{"compound": "tetragonal Nb₂Fe₃Al", "space_group": "P4/mmm, tetragonal", "method": "WC", "volume [Å³/atom]": 13.2}
{"compound": "cubic Hf₂Co₆B", "space_group": "Fm3̄m, cubic", "system": "+1.5% biaxial strain in the (001) plane", "method": "MACE-MPA-0 (machine-learned potential)", "volume [Å³/atom]": 12.2}
{"compound": "tetragonal InGaAsSb", "space_group": "P4/mmm, tetragonal", "method": "BEEF-vdW", "volume [Å³/atom]": 25.1}
{"compound": "hexagonal UPdSn", "space_group": "P6/mmm, hexagonal", "method": "optB86b-vdW", "volume [Å³/atom]": 20.4}
{"compound": "hexagonal MnNi₅", "space_group": "P6̄2m, hexagonal", "method": "DFT-HSE06", "remark": "doubtful", "volume [Å³/atom]": 11.7}
{"compound": "trigonal Au₄In₃Sb₃", "space_group": "P3m1, trigonal", "system": "-2% biaxial strain in the (0001) plane", "method": "DFT-r2SCAN", "volume [Å³/atom]": 23.8}
{"compound": "trigonal CaSn₂Se₃", "space_group": "P3̄m1, trigonal", "method": "SevenNet-0 (machine-learned potential)", "volume [Å³/atom]": 27.6}
{"compound": "Cs2PoI6", "space_group": "Fm-3m", "method": "PET-MAD-S 1.6 (machine-learned potential)", "volume [Å³/atom]": 47.4, "measured": "volume 45.52 Å³/atom (diffraction)"}